Computed values

| Compound | Space group | System | experimental value | Functional | Remark | Result |
|---|---|---|---|---|---|---|
| tetragonal Hg4Ag3 | I4/mmm | - | - | DFT (PBEsol) | - | DOS within ~0.2 eV of EF 0.277 states/eV per atom |
| tetragonal V2Ag3Zn | P4/mmm | - | - | PET-OMAD-S (machine-learned potential) | not the ground state | bulk elastic modulus 142 GPa |
| Nb8Ni3Ru | C2/m | - | - | PET-OMAD-S (machine-learned potential) | - | average volume per atom 15.4 Å³/atom |
| rhombohedral Zn5S2SeTe2 | R3m | ε_[1-100] = +1.5%, uniaxial | - | MACE-MPA-0+D3(BJ) (machine-learned potential) | without LO-TO splitting | highest phonon wavenumber at q = 0 (without LO–TO splitting) 311 cm-1 |
| Zr4AlSn | I422 | - | - | DFT (PBEsol) | - | average volume per atom 21.3 Å³/atom |
| ZnSe | - | ε_[110] = +3%, uniaxial | unstrained ZnSe (F-43m): density = 5.266 g/cm³ | r2SCAN meta-GGA | - | theoretical density 5.215 g/cm^3; average nearest-neighbour interatomic distance 2.455 Å; shortest Zn nearest-neighbour distance 2.455 Å; longest Zn bond length in the first coordination shell 2.472 Å; average transverse strain -0.899 % |
| tetragonal SrCa2NAs | P4/mmm | - | - | DFT (PBEsol) | - | c33 137.4 GPa; c44 40.52 GPa; Voigt-Reuss-Hill Poisson ratio ν_VRH 0.175; longitudinal sound velocity vl (polycrystalline) 5.785 km/s; transverse wave speed cT in a polycrystalline solid 3.631 km/s; Debye temperature derived from elastic moduli 422.0 K |
| L12 Pd3Sn | Pm-3m | - | volume = 15.61 Å³/atom (diffraction) | rev-vdW-DF2 | - | average volume per atom 16.6 Å³/atom |
| hexagonal TiW3N4 | P-6m2 | - | - | r2SCAN meta-GGA | - | formation enthalpy -0.66 eV per atom |
| orthorhombic B2S3 | Cmc2_1 | - | - | HSE12s | - | calculated direct band gap 3.145 eV |
| hexagonal W3Se2Te4 | P-6m2 | ε_[0001] = -0.8%, uniaxial | - | r2SCAN+rVV10 | without LO-TO splitting | highest phonon wavenumber at q = 0 (without LO–TO splitting) 292 cm-1 |
| cubic Pb2AlNbO6 | Fm-3m | shear strain of +3.6% between the [001] and [110] directions | - | DFT (PBEsol) | - | lowest Γ-point phonon frequency excluding acoustic modes (imaginary reported as negative) -44.72 cm-1; mean high-frequency relative permittivity 6.888; long-wavelength refractive index n∞ averaged over polarisation directions 2.625 |
| rhombohedral Ga5P4As | R3m | - | - | SevenNet-0 (machine-learned potential) | - | average volume per atom 21.4 Å³/atom |
| monoclinic K6H4IBr | C2/m | - | - | PET-OMat-S (machine-learned potential) | without LO-TO splitting | highest phonon wavenumber at q = 0 (without LO–TO splitting) 671 cm-1 |
| monoclinic InAlB2P4 | Pm | - | - | PET-OMat-S (machine-learned potential) | - | bulk elastic modulus 91 GPa |
| monoclinic NiPdAg2O4 | P2/m | -1% biaxial strain parallel to (001) | - | r2SCAN meta-GGA | - | unit-cell edge length a 6.060 Å; b 2.846 Å; lattice parameter c 6.325 Å; theoretical density 7.440 g/cm^3; average nearest-neighbour interatomic distance 1.979 Å; shortest Ag nearest-neighbour distance 2.101 Å |
| hexagonal Ag4CuAl5 | P-6m2 | - | - | optB86b-vdW | - | calculated energy gap 0.00 eV |
| tetragonal LaPtPb3 | I4mm | - | - | WC | - | DOS within ~0.2 eV of EF 0.382 states/eV per atom |
| W3NbSi8 | P4/mmm | - | - | r2SCAN+SOC | - | calculated energy gap 0.00 eV |
| trigonal V6N2O | P-31m | - | - | r2SCAN meta-GGA | - | average volume per atom 10.4 Å³/atom |
| rutile SnO2 | P42/mnm | +1.5% biaxial strain in the (100) plane | unstrained SnO2 (P42/mnm): highest zone-centre phonon = 781 cm⁻¹ (Raman) | PBEsol+D3(BJ)-ATM+SOC | without LO-TO splitting | highest phonon wavenumber at q = 0 (without LO–TO splitting) 736 cm-1 |
| trigonal Ga5AlP4As2 | P3m1 | ε_[11-20] = +1%, uniaxial | - | HSE06 hybrid DFT | without LO-TO splitting | highest phonon wavenumber at q = 0 (without LO–TO splitting) 478 cm-1 |
| rock-salt GeSe | - | - | GeSe (Pnma): volume = 22.91 Å³/atom (diffraction) | PBEsol+SOC | - | average volume per atom 21.6 Å³/atom |
| rhombohedral Al3NO3 | R-3m | - | - | r2SCAN+rVV10 | - | average volume per atom 9.0 Å³/atom |
| trigonal HfV2Rh9 | P-3m1 | ε_biax = +1.6% in the (0001) plane, all other strains zero | - | DFT (PBEsol) | - | DOS within ~0.4 eV of EF 0.770 states/eV per atom; strain-induced change in total energy 14.08 meV atom⁻¹; mean in-plane stress σ∥ (positive = tensile) 9.738 GPa |
| monoclinic SrGe2Br3Cl3 | Cm | - | - | r2SCAN+rVV10 | - | directional harmonic mean hole mass ⟨1/mh*⟩⁻¹ 1.250 m_0; highest zone-center phonon frequency of the computed cell 219.6 cm-1 |
| monoclinic Zr4Se3S5 | Cm | fixed Nb4Se3S5 cell | - | rVV10 | - | DOS within ~0.4 eV of EF 0.197 states/eV per atom |
| Pb2GeSn | P3m1 | -2.4% biaxial strain in the (0001) plane | - | r2SCAN meta-GGA | - | DOS within ~0.2 eV of EF 0.149 states/eV per atom; strain-induced change in total energy 10.25 meV atom⁻¹; mean in-plane stress σ∥ (positive = tensile) -2.081 GPa |
| tetragonal LiO | P4_2/mnm | ε_[100] = +0.8%, uniaxial | unstrained LiO (P63/mmc): highest zone-centre phonon = 788 cm⁻¹ (powder, Raman) | PET-OMat-S (machine-learned potential) | without LO-TO splitting | highest phonon wavenumber at q = 0 (without LO–TO splitting) 842 cm-1 |
| cubic BaMoO3 | - | ε_[001] = -0.5%, uniaxial | - | HSE12s | - | calculated energy gap 0.00 eV |
| cubic ZrFeRhGa | F-43m | under 9 GPa pressure | - | DFT (PBEsol) | - | DOS within ~0.2 eV of EF 0.143 states/eV per atom |
| orthorhombic Zr6Cr3Ir2Au | Cmmm | - | - | TM | - | net spin moment 0.23 Bohr magnetons per atom |